* Cs2ThPbS4 in P2/m: r²SCAN+SOC volume 32.3 Å³/atom
* SrRu2O6 in P-31m, -0.8% biaxial strain in the (10-10) plane: GAM (remark: without LO-TO splitting) highest zone-center phonon 620 cm-1 [experiment: unstrained SrRu2O6 (layered hexagonal, Ru honeycomb, P-31m): highest zone-centre phonon = 632.5 cm⁻¹ (powder, 300 K, polarized Raman)]
* orthorhombic Ga<sub>5</sub>P<sub>4</sub>Sb in Imm2, -0.5% isotropic strain within the (100) plane: mBEEF volume 21.7 Å³/atom
* monoclinic Ba<sub>4</sub>SrN<sub>2</sub>S<sub>2</sub> in C2/m: GGA-PBEsol shear modulus (Hill average) 15.92 GPa, Young's modulus (Hill average) 42.06 GPa, highest zone-centre vibration of the computed cell 347.2 cm⁻¹, energy of mixing from Sr5N2S2 and Ba5N2S2 in the C2/m structure 7.852 meV/atom, Poisson's ratio (Hill average) 0.321, longitudinal speed of sound in a polycrystal 3.536 km/s
* rhombohedral Ni<sub>5</sub>AuSn<sub>6</sub> in R-3, at p = 12 GPa: GGA-PBEsol (remark: without LO-TO splitting) highest zone-center phonon 302 cm-1
* monoclinic Ba<sub>2</sub>SnPbO<sub>6</sub> in C2/m, [100] axis strained by +2%, remaining dimensions unchanged: GGA-PBEsol lowest optical phonon at the zone centre (negative if imaginary) 37.17 cm⁻¹
* Ga4NP2Bi in R3m: GGA-PBEsol lowest optical phonon at the zone centre (negative if imaginary) 11.43 cm⁻¹
* CaNi2Ga in R-3m: GGA-PBEsol (remark: without LO-TO splitting) highest zone-center phonon 277 cm-1
* VRuGe in P-6m2: GGA-PBEsol elastic constant C13 78.01 GPa, elastic constant C33 398.7 GPa, elastic constant C44 43.45 GPa, Drude plasma energy (mean over directions) 5.180 eV, Drude plasma energy (in the basal plane) 4.660 eV, Drude plasma energy (along c) 6.087 eV
* trigonal La<sub>2</sub>YO<sub>3</sub> in P-3m1, +1.2% isotropic strain within the (0001) plane: r²SCAN volume 16.1 Å³/atom
* orthorhombic Sr<sub>2</sub>K<sub>2</sub>AsPO<sub>8</sub> in Amm2: r²SCAN+D3(BJ) calculated band gap 4.75 eV
* ScAl2N3 in P3m1, at 8 GPa: HSE calculated band gap 4.17 eV